[r2SCAN+SOC] LaCuIn (P31m), Mg substituting for In, 1 in 9: average DOS within approximately ±0.4 eV of the Fermi level = 0.635 states/eV per atom
[PET-OMat-S (machine-learned potential)] Cl₆Cr₂In (P3̄1m, trigonal): G_VRH = 7.68 GPa, E_VRH = 20.43 GPa, second-order elastic constant C11 = 40.68 GPa, second-order elastic constant C12 = 19.94 GPa, second-order elastic constant C13 = 13.67 GPa, second-order elastic constant C33 = 20.31 GPa
[DFT (r2SCAN)] post-perovskite calcium iridate, Fe_Ir center, 1 of 6 replaced: unit-cell parameter a = 3.142 Å, unit-cell edge length b = 9.829 Å, cell length c = 7.269 Å, ⟨d⟩ from the doped site to its 6 NNs = 2.017 Å, relative variation of the volume per atom = -0.311 %
[DFT (PBEsol)] AlTaY (P4/nmm, tetragonal), (100) surface plane, 4.1 Å thick: γ_surf = 1.67 J/m²
[TM] GaIn₃Mg₂O₈ (R3̄m, rhombohedral), Pb_In center, 1 of 12 replaced: total spin moment ms of the cell = 0.926 μB, maximum site-projected spin moment = 0.217 μB
[DFT (r2SCAN)] LaCu2GeSi (I4mm), neutral Cu-on-Si antisite, 25-atom cell: average DOS within approximately ±0.4 eV of the Fermi level = 0.337 states/eV per atom
[hybrid DFT (HSE06)] Mo₈Nb₂W (C2/m, monoclinic), (110) surface plane, 9.3 Å thick: calculated bandgap = 0.00 eV
[DFT (LDA)] CoPRh (P4/nmm, tetragonal), (101) surface plane, 9.0 Å thick (remark: doubtful: it includes the strain energy of another functional's geometry): γ_surf = 2.74 J/m²
[WC] L12 CrPt₃ (Pm3̄m, cubic): average DOS within approximately ±0.4 eV of the Fermi level = 1.107 states/eV per atom, spin polarisation of the electronic states near the Fermi level = 60.53 %, maximum site-projected spin moment = 2.679 μB [measured: ordered moment 2.88 μB (for Cr, polarized neutron diffraction)]
[DFT (PBEsol)] Na₂PtSe₂ (Cmc2₁, orthorhombic): cell volume per atom = 22.3 Å^3/atom
[DFT (r2SCAN)] In3Ga2P4Sb (R3m), (11-20) surface, 8.2 Å film: mean nearest-neighbour distance = 2.466 Å, film thickness (nucleus to nucleus) = 7.886 Å, shortest interatomic distance = 2.316 Å
[DFT (PBEsol)] BaPtPdAl2 (Cmme): average DOS within approximately ±0.4 eV of the Fermi level = 0.584 states/eV per atom